Task: estimate the GGA-PBE result for a (001) film of NiO (about 8 Å thick, with Zn for the outermost Ni).
Answer: magnetic moment 0.48 μ_B/atom

Task: estimate the GGA-PBEsol result for VNbO4 in Pmma, no. 51.
Answer: magnetic moment 0.33 μ_B/atom

Q: What does LDA give for fcc Co?
A: The magnetic moment is 1.59 μ_B/atom.
In experiments on it, the saturation moment per atom is 1.751 μB (fcc, extrapolated from measurements above the hcp-fcc transformation).

Task: estimate the GGA-PBE result for the (010) surface of VGeO4 in Cmmm (12.9 Å film).
Answer: magnetic moment 0.17 μ_B/atom

Task: estimate the GGA-PBEsol result for the (110) surface plane of NbFeZn2 in P4/mmm, no. 123 (t_film = 7.7 Å).
Answer: magnetic moment 0.63 μ_B/atom

Task: estimate the GGA-PBE result for the (10-10) surface plane of MnBi in P6_3/mmc, no. 194 (t_film = 14.9 Å).
Answer: magnetic moment 1.77 μ_B/atom

Task: estimate the GGA-PBEsol result for the (100) surface plane of TiVO4 in Cmmm, no. 65 (t_film = 6.4 Å).
Answer: magnetic moment 0.17 μ_B/atom

Q: What does GGA-PBEsol give for the (110) surface plane of Fe2RhCo in Fm-3m, no. 225 (t_film = 6.1 Å)?
A: The magnetic moment is 2.15 μ_B/atom.

Task: estimate the GGA-PBEsol result for the (10-10) surface plane of MnNbAs2 in P-3m1, no. 164 (t_film = 9.3 Å).
Answer: magnetic moment 0.88 μ_B/atom

Task: estimate the GGA-PBE result for MgMnRh4O8 in F-43m, no. 216.
Answer: magnetic moment 0.36 μ_B/atom

Q: What does GGA-PBE give for CeSi in Pnma?
A: The magnetic moment is 0.42 μ_B/atom.
In experiments on it, the saturation moment per atom is 0.875 μB (orthorhombic FeB-type, single crystal).

Q: What does GGA-PBE give for the (100) surface plane of TiFe3Co2 in Cmmm, no. 65 (t_film = 4.0 Å) (remark: doubtful)?
A: The magnetic moment is 1.66 μ_B/atom.

Task: estimate the GGA-PBEsol result for the (110) surface plane of B2 CoFe in Pm-3m, no. 221 (t_film = 5.9 Å).
Answer: magnetic moment 2.25 μ_B/atom

Q: What does GGA-PBE give for the (110) surface plane of RuFe in Pm-3m, no. 221 (t_film = 10.5 Å)?
A: The magnetic moment is 1.57 μ_B/atom.

Task: estimate the PBE+D3(BJ) result for an ultrathin sheet of CeLaTeI2 in R3m, no. 160 (1 monolayer).
Answer: magnetic moment 0.25 μ_B/atom

Q: What does GGA-PBE give for MnCoPtNi in Pmm2, no. 25?
A: The magnetic moment is 1.54 μ_B/atom.

Q: What does RPBE give for a slab model of the (100) surface of ordered Ti0.5Zr0.5 (approximately 8 Å in thickness, {11-20}-oriented in the parent hexagonal frame, vanadium in place of the outermost titanium)?
A: The magnetic moment is 0.35 μ_B/atom.

Task: estimate the LDA result for an ultrathin sheet of ordered Ge0.5Si0.5CrTe3 in R3, no. 146 (1 monolayer).
Answer: magnetic moment 0.60 μ_B/atom

Task: estimate the LDA result for a slab model of the (110) surface of IrCoAl2 (thickness ≈ 8 Å, Ag substituted for the outermost Al).
Answer: magnetic moment 0.19 μ_B/atom

Q: What does GGA-PBEsol give for the (110) surface plane of TiAu2 in I4/mmm, no. 139 (t_film = 7.2 Å)?
A: The magnetic moment is 0.00 μ_B/atom.

Task: estimate the WC result for VMnP in P4/nmm, no. 129.
Answer: magnetic moment 0.33 μ_B/atom

Q: What does GGA-PBEsol give for MnNiAl2 in P4/mmm, no. 123?
A: The magnetic moment is 0.54 μ_B/atom.
As measured, Ni0.5Mn0.5Al (alloy, Pm-3m) has a saturation moment per atom of 0.385 μB (4 K, vibrating sample magnetometry).

Task: estimate the GGA-PBEsol result for EuCo2As2 in I4/mmm.
Answer: magnetic moment 1.64 μ_B/atom
In experiments on it, the saturation moment per atom is 1.408 μB (body-centered tetragonal ThCr2Si2 type, 2 K, high-field magnetization).

Task: estimate the GGA-PBEsol result for a (001) film of Fe3Ni2 (about 13 Å thick ({100} on the underlying tetragonal axes), with Pd for the outermost Ni).
Answer: magnetic moment 1.81 μ_B/atom